DFT results

crystal  symmetry  system  theory  remark  result  expt.
Rb2TaSBr5  I4mm  on the lattice of Cs2TaSBr5  hybrid DFT (HSE06)  -  calculated lowest direct bandgap 2.977 eV  -
Ge₂LaMo₂O₁₆Y₃  C2  biaxial ε∥ = -1.5%, (010) plane  MACE-MPA-0 (machine-learned potential)  -  ΔE vs. the undeformed cell 5.094 meV/atom; average of the two in-plane principal stresses (tension taken as positive) -4.342 GPa  -
zinc aluminum selenide  R3̄m  (0001)-plane biaxial strain: +3%, cell clamped out of plane  DD-r2SCANH  -  calculated lowest direct bandgap 2.430 eV  unstrained ZnAl2Se4 (I-4): band gap = 3.52 eV (13 K, optical energy gap)
intermetallic Au₆Pt₅  Immm  -  DFT (r2SCAN)  -  formation enthalpy 0.12 eV per atom  -
intermetallic TiWAl₁₀  P312  -  hybrid DFT (HSE06)  -  near-Fermi-level density of states (DOS, window half-width ≈ 0.4 eV) 0.265 states/eV per atom; spin polarization P close to the Fermi level -39.42 %; Hill-averaged shear modulus GH 76.02 GPa; Young's modulus E in the Hill approximation 187.2 GPa; elastic stiffness c11 204.6 GPa; elastic stiffness c12 79.18 GPa  -
Sr3HfTiO7  I4mm  +2.25% biaxial strain in the (110) plane  DFT (r2SCAN)  -  cell parameter a 4.034 Å; lattice constant c 21.04 Å; density 5.835 g/cm³; nearest-neighbor distance averaged over all atoms 2.161 Å; shortest Ti–neighbor distance in the first coordination shell 1.943 Å; maximum first-shell bond length around titanium 2.017 Å  -
Ge₂MnSeTe₂  Immm  -  DFT (r2SCAN)  not the ground state  maximum local spin moment 4.402 Bohr magnetons  -
Z-phase CrNNb  -  -  DFT (r2SCAN)  -  bulk modulus K 299 GPa  -
Cu4Ni2SiGeO10  Cm  +1.5% uniaxial strain along [001]  hybrid DFT (HSE06)  -  calculated band-gap energy 2.95 eV  -
rubidium mercury gallium telluride (RbHg₂GaTe₄)  I222  -  DFT (r2SCAN)  -  vt (polycrystal) 1.179 km s⁻¹; Debye temperature derived from elastic moduli 116.2 K  -
AlGa₄N₂Sb₃  R3m  -  DFT (r2SCAN)  -  calculated band-gap energy 0.00 eV  -
magnesium zirconium sulfide (MgZrS₂)  P6₃/mmc  fixed MgZrSe₂ cell  DFT (r2SCAN)  -  Hill-averaged shear modulus GH 43.85 GPa; Young's modulus E in the Hill approximation 104.8 GPa; elastic stiffness c11 115.6 GPa; elastic stiffness c12 21.17 GPa; elastic stiffness c13 25.70 GPa  -
KNaSrCaCl6  R3  -  HSE06+BSE  -  refractive index at 589 nm including excitonic effects 1.770  -
PuRh3  Pm-3m  +1% biaxial strain in the (110) plane  DFT (PBEsol)  -  near-Fermi-level density of states (DOS, window half-width ≈ 0.2 eV) 4.242 states/eV per atom; Fermi velocity averaged over the Fermi surface 1.030 10⁵ m/s; ΔE vs. the undeformed cell 3.048 meV/atom; average of the two in-plane principal stresses (tension taken as positive) 3.283 GPa  -
indium lead zinc chloride (In₂PbZnCl₆)  R3̄  -  DFT (PBEsol)  -  mean atomic volume 27.3 Å3/atom  -
iron cobalt nickel boride (Fe₄Co₃NiB₄)  Amm2  -  MS1  -  near-Fermi-level density of states (DOS, window half-width ≈ 0.4 eV) 0.475 states/eV per atom; spin polarization P close to the Fermi level -33.34 %; maximum local spin moment 2.391 Bohr magnetons  -